Computed values

B4P2AsSb [Amm2, no. 38] by GFN1-xTB (tight binding) -> hole eff. mass (directional harmonic avg.) 0.199 m0, G_VRH 113.6 GPa, Young's modulus (Voigt–Reuss–Hill average) 270.7 GPa, νH 0.191, hardness (Vickers, empirical estimate) 17.16 GPa
ZrSn3Te8 [R-3m] by HSE06+D3(BJ) -> compression modulus 42 GPa
VCu2KO4 [I-42m, no. 121] by hybrid DFT (HSE06) (remark: without LO-TO splitting) -> highest optical phonon frequency at Γ 804 1/cm
Ni3Sb [Pm-3m] by DFT (PBEsol) -> average volume per atom 12.5 Å³ per atom; vs experiment: Ni3Sb (Pmmn): volume = 13.02 Å³/atom (diffraction)
LiBSe2 [I-42d, no. 122] by SOGGA11 -> total (electronic + ionic) dielectric constant 8.0
Sn2Pb3SeTe4 [I4mm, no. 107] by PBE0-1/3+SOC -> theoretical smallest valence-to-conduction band gap at the same k-point 0.900 eV
magnesium boron nitride [P4/mmm, no. 123], +2% biaxial strain in the (001) plane, other dimensions held by DFT (PBEsol) -> E_strain 7.336 meV atom⁻¹, mean in-plane stress σ∥ (positive = tensile) 5.342 GPa
magnesium oxide by QSGW -> theoretical VBM–CBM gap 8.99 eV; vs experiment: band gap = 7.8 eV
PtPd2Fe [P4/mmm, no. 123] by TASK -> density of states N(E) averaged over approximately EF ± 0.4 eV 0.627 states/eV per atom, spin polarisation of the electronic states near the Fermi level -37.51 %, highest spin moment of any atom 3.664 μB
ordered Zn0.25Cd0.75Te0.75Se0.25 [R3m, no. 160] by DFT (PBEsol) -> enthalpy of formation -0.42 eV atom⁻¹
Ni4Mo [I4/m, no. 87] by r2SCAN+rVV10 -> density of states N(E) averaged over approximately EF ± 0.2 eV 0.975 states/eV per atom
GaCo2Fe [Fm-3m, no. 225] by DFT (r2SCAN) -> a-axis lattice constant 5.671 Å, theoretical density 8.865 g/cc, nearest-neighbor distance averaged over all atoms 2.456 Å, smallest first-neighbour distance of iron 2.456 Å, longest Fe–X distance (X = first-shell neighbor) 2.456 Å; vs experiment: a = 5.737 Å (L2_1)
HgTi2I2Br2 [C2/m, no. 12] by DFT (r2SCAN) -> maximum zone-centre vibrational frequency of the computational cell 294.5 1/cm, mixing enthalpy with respect to C2/m Ti2HgBr4 and C2/m Ti2HgI4 2.449 meV atom⁻¹
SrPbHgO2ICl [Cm] by HISS+SOC -> theoretical VBM–CBM gap 3.40 eV
silicon monoselenide [Cmc2_1, no. 36] by DFT (LDA) (remark: doubtful: it includes the strain energy of another functional's geometry) -> enthalpy of formation -0.24 eV atom⁻¹
Al4Ta [R-3m, no. 166] by DFT (PBEsol) -> phonon resistivity ρph perpendicular to c at T = 300 K 11.36 μΩ cm, e-ph resistivity at 300 K (I ∥ c) 34.92 μΩ cm, EPC constant λ 0.562, electron mean free path λ (300 K) 7.340 nm